{"compound": "Mg₄S₂I₃Br", "space_group": "Cm", "method": "HISS", "remark": "doubtful", "electron band mass [m₀]": 0.41}
{"compound": "As₂SSe₂", "space_group": "R-3m", "method": "N12-SX", "calculated direct gap Eg,dir [eV]": 0.906}
{"compound": "Ni₉Pt₂Ge", "space_group": "I4/mmm", "system": "ordered, space group I4/mmm, 67% unlike pairs", "method": "DFT (PBEsol)", "net magnetization [μ_B/atom]": 0.32}
{"compound": "Ti₂CGe MAX phase", "space_group": "P6₃/mmc", "method": "r2SCAN+SOC", "D(E) averaged from about 0.2 eV below to about 0.2 eV above EF [states/eV per atom]": 0.388}
{"compound": "MnRb₂I₆", "space_group": "Fm-3m", "method": "SevenNet-l3i5 (machine-learned potential)", "lowest optical-branch frequency at the BZ center (negative for an imaginary mode) [1/cm]": 18.54}
{"compound": "Ag₂Mn₂AsS₆", "space_group": "C2/m", "system": "ferromagnetic (100) planes stacked antiferromagnetically", "method": "DFT (PBEsol)", "calculated energy gap [eV]": 0.00}
{"compound": "Pb2SiC", "space_group": "R3m", "method": "PET-OMAD-S (machine-learned potential)", "formation energy from the elements [eV per atom]": 0.65}
{"compound": "C₁₀H₈Cl₂AgI₂N₂", "space_group": "P-1", "system": "(001) in-plane biaxial strain of -2.4%", "method": "r2SCAN+D3(BJ)-ATM", "volume per atom [Å³/atom]": 13.4}
{"compound": "CrAs2", "space_group": "P-6m2", "method": "SCAN", "calculated energy gap [eV]": 0.00}
{"compound": "InFe₇N₂", "space_group": "Fm-3m", "method": "hybrid DFT (HSE06)", "remark": "doubtful", "volume per atom [Å³/atom]": 11.8}
{"compound": "gamma′-Ni3Al", "space_group": "Pm-3m", "system": "+2% biaxial strain in the (001) plane", "method": "DFT (PBEsol)", "D(E) averaged from about 0.2 eV below to about 0.2 eV above EF [states/eV per atom]": 0.932, "mean Fermi speed [10⁵ m/s]": 2.324, "spin polarisation near the Fermi level [%]": -36.66, "largest atomic spin magnetic moment [μB]": 0.254, "E(ε) − E(0) [meV/atom]": 5.646, "mean in-plane stress (negative in compression) [GPa]": 3.840, "expt.": "unstrained Ni3Al (cubic Cu3Au type (L1_2), Pm-3m): ordered moment = 0.075 μB (for Ni, magnetisation)"}
{"compound": "HfSi₆C₇", "space_group": "Imm2", "method": "AM05", "calculated direct gap Eg,dir [eV]": 0.780}
{"compound": "HgMgTe2", "space_group": "P3m1", "method": "PET-OMat-S (machine-learned potential)", "elastic stiffness constant C44 [GPa]": 10.74, "Poisson's ratio (Voigt–Reuss–Hill average)": 0.334, "vL (polycrystal) [km s⁻¹]": 3.012, "polycrystalline shear wave velocity [km s⁻¹]": 1.504, "θD^el [K]": 152.6}
{"compound": "Fe₂SrO₄", "space_group": "Imma", "method": "DFT (r2SCAN)", "formation energy from the elements [eV per atom]": -1.87}
{"compound": "BiVCl6", "space_group": "R-3", "system": "+1% uniaxial strain along [0001]", "method": "BEEF-vdW", "net magnetization [μ_B/atom]": 0.25}
{"compound": "In3Ga2Sb5", "space_group": "C2", "method": "SevenNet-l3i5 (machine-learned potential)", "lowest optical-branch frequency at the BZ center (negative for an imaginary mode) [1/cm]": 43.95}
{"compound": "C6H16CoN10O8", "space_group": "P-1", "system": "+2.4% biaxial strain in the (001) plane", "method": "r2SCAN0", "calculated energy gap [eV]": 6.38}
{"compound": "NbZr₄N₄", "space_group": "I4/m", "system": "lattice parameters set to Ti₄NbN₄ values", "method": "DFT (r2SCAN)", "D(E) averaged from about 0.2 eV below to about 0.2 eV above EF [states/eV per atom]": 0.308, "VRH shear modulus G [GPa]": 214.4, "E_VRH [GPa]": 563.5, "elastic stiffness constant C11 [GPa]": 867.5, "elastic stiffness constant C12 [GPa]": 358.6, "elastic stiffness constant C13 [GPa]": 242.1}
{"compound": "C6H10S2", "space_group": "P21/c", "system": "+1.5% biaxial strain in the (001) plane, other dimensions held", "method": "r2SCAN+D3(BJ)", "orientationally averaged effective hole mass (harmonic average) [m₀]": 1.615}
{"compound": "C₆H₁₈N₈O₆S₂", "space_group": "P-1", "method": "HSE06+D3", "calculated direct gap Eg,dir [eV]": 4.340}
{"compound": "WSe₂", "space_group": "Pa-3", "system": "under an applied pressure of 8 GPa", "method": "r2SCAN+rVV10", "volume per atom [Å³/atom]": 18.8, "expt.": "WSe2 (P63/mmc) at ambient pressure: volume = 20.26 Å³/atom (diffraction)"}
{"compound": "Mn₄C₃O", "space_group": "Cmmm", "method": "DFT (PBEsol)", "net magnetization [μ_B/atom]": 1.12}
{"compound": "GaAsS₄", "space_group": "I-4", "method": "SCAN+rVV10", "formation energy from the elements [eV per atom]": -0.39}
{"compound": "P₄SO₆", "space_group": "P2₁/c", "system": "under an applied pressure of 1 GPa", "method": "PBEsol+D3(BJ)", "calculated direct gap Eg,dir [eV]": 3.273}